DFT results

Formula  Space group  Case  Method  Remark  Result  experiment
moly disulfide  -  two-dimensional crystal, uniaxial strain of +1% parallel to the shortest primitive vector, no Poisson relaxation  DFT (PBE)  -  lowest zone-center optical phonon frequency (negative if imaginary) 274.3 cm⁻¹  -
tetragonal LaNi$_2$SiSn  I4mm, tetragonal  -  RPBE  -  N(E) within ~0.2 eV of E$_F$ 0.771 states/eV per atom  -
LiSbSe$_2$  -  two-dimensional crystal  DFT (PBEsol)  doubtful  work function Φ 4.6 eV  -
rhombohedral CoIr  R$\bar{3}$m, rhombohedral  -  vdW-DF-cx  not the ground state  net spin moment 0.7 μB per atom  -
trigonal tantalum(IV) carbide  P3m1, trigonal  at a pressure of 8 GPa  DFT (PBEsol)  -  lattice parameter along the a axis 3.370 Å; length of lattice vector c 27.02 Å; density 12.05 g/cm^3; nearest-neighbor distance averaged over all atoms 2.045 Å; shortest C–neighbor distance in the first coordination shell 2.030 Å; distance from C to its farthest first-shell neighbor 2.067 Å  TaC (Fm-3m) at ambient pressure: density 14.3 g/cm³ (298 K)
TiWTaC3  P3m1  -  DFT (LDA)  -  N(E) within ~0.2 eV of E$_F$ 0.345 states/eV per atom  -
CrTiCN  Cm  -  DFT (PBE)  doubtful: it includes the strain energy of another functional's geometry  formation energy per atom -0.9 eV atom⁻¹  -
RbCuO  I4/mmm  started as I4/m  revPBE+D3(BJ)  -  mean atomic volume 21 Å^3/atom  volume 22.04 Å³/atom (diffraction)